First-principles data

At the PBEsol level, CrFe3S4 (P-43m, #215) shows an average volume per atom of 16.1 Å³/atom.

According to r2SCAN, WTiCrC3 (P-6m2, #187) (P-6m2-ordered, unlike-pair fraction 0%) has an average volume per atom of 9.8 Å³/atom.

At the vdW-DF-C09 level, 1T-WSe2 (P-3m1) shows an average volume per atom of 20.3 Å³/atom. Experiment gives WSe2 (P63/mmc) a volume of 20.26 Å³/atom (diffraction).

According to r2SCAN, TaV5Nb (P-1) (at 20 GPa) has an average volume per atom of 13.4 Å³/atom.

At the PBEsol level, Ga3AlBSb5 (R3m) (+3% biaxial strain in the (0001) plane) shows an average volume per atom of 27.7 Å³/atom.

According to HSE06, Rh3Ni3Ru2Al8 (P4/mmm, #123) (under biaxial strain of -0.5% in the (001) plane) has an average volume per atom of 12.5 Å³/atom.

At the PBEsol0+SOC level, Na2TiWN4 (I-4, #82) shows an average volume per atom of 14.4 Å³/atom.

According to r2SCAN, TaOsAgO6 (P312, #149) (under biaxial strain of +2% in the (0001) plane) has an average volume per atom of 12.9 Å³/atom.